At the optB88-vdW level, cooperite (PtS) (+1% biaxial strain in the (001) plane) shows an average volume per atom of 19.4 A^3/atom. In experiments on unstrained PtS (P42/mmc), the volume is 18.36 Å³/atom (diffraction). At the DFT (PBEsol) level, NaCl-type YSb (at 6 GPa) shows an average volume per atom of 26.5 A^3/atom. In the lab, YSb (Fm-3m) at ambient pressure shows a volume of 29.28 Å³/atom (diffraction). At the PBE+D3(BJ) level, AlIn2GaO6 [R3] (-3% biaxial strain in the (0001) plane) shows an average volume per atom of 10.7 A^3/atom. At the DFT (PBEsol) level, w-AlN (-1.6% biaxial strain in the (10-10) plane) shows an average volume per atom of 10.2 A^3/atom. As measured, unstrained AlN (P63mc) has a volume of 10.43 Å³/atom (diffraction). At the DFT (PBEsol) level, CuCd [Fd-3m] shows an average volume per atom of 15.6 A^3/atom. According to DFT (PBEsol), CuS [P42/mmc, tetragonal] has an average volume per atom of 17.4 A^3/atom. When CuS (P63/mmc) is measured, the volume is 17.01 Å³/atom (diffraction). At the PET-OMAD-S (machine-learned potential) level, CdAgPO4 [Cmcm, orthorhombic] (-0.5% biaxial strain in the (001) plane) shows an average volume per atom of 12.3 A^3/atom. At the DFT (PBEsol) level, HgZnSSe [R3m, rhombohedral] (+1% biaxial strain in the (0001) plane) shows an average volume per atom of 24.1 A^3/atom. At the DFT (PBE) level, AlP [P-6m2, hexagonal] shows an average volume per atom of 16.8 A^3/atom. According to RPBE+D3, ordered Sn0.5Si0.5C [R3m, rhombohedral] has an average volume per atom of 13.3 A^3/atom. At the DFT-LDA level, MnVC2 [P-6m2, hexagonal] shows an average volume per atom of 8.1 A^3/atom. According to PBE+U, CaAg2V2O7 [I4/mmm, tetragonal] has an average volume per atom of 12.5 A^3/atom. At the DFT (PBE) level, NiCoSi2 [P4/mmm, tetragonal] shows an average volume per atom of 11.0 A^3/atom. According to PET-MAD-S 1.6 (machine-learned potential), TeTiO4 [Cmmm] has an average volume per atom of 12.2 A^3/atom. According to DFT (PBEsol), La2Mn2I [P-6m2, hexagonal] has an average volume per atom of 24.5 A^3/atom. At the r2SCAN meta-GGA level, HfAu [Pm-3m] shows an average volume per atom of 19.2 A^3/atom. At the r²SCAN+D3(BJ) level, TaCl2I2 [Immm, orthorhombic] shows an average volume per atom of 30.3 A^3/atom. At the WC level, Ga3AlAs3Sb [P3m1] shows an average volume per atom of 24.3 A^3/atom. At the MACE-MPA-0 (machine-learned potential) level, FeNiB [Fmmm] shows an average volume per atom of 8.9 A^3/atom. At the DFT (PBEsol) level, CrMnB8 [C2/m, monoclinic] shows an average volume per atom of 7.3 A^3/atom. At the MACE-MPA-0 (machine-learned potential) level, SrAl2ZrO6 [P4/mmm] shows an average volume per atom of 10.3 A^3/atom. According to DFT (PBE), Na12Au2CuAgO8 [Amm2, orthorhombic] (-3% biaxial strain in the (001) plane) has an average volume per atom of 17.5 A^3/atom. At the DFT (PBEsol) level, YPt3B [R-3m, rhombohedral] shows an average volume per atom of 15.7 A^3/atom. According to DFT (PBE), MgCu2O3 [P3m1, trigonal] has an average volume per atom of 11.9 A^3/atom. Measurements on MgCu2O3 (Pmmn) find a volume of 9.94 Å³/atom (diffraction).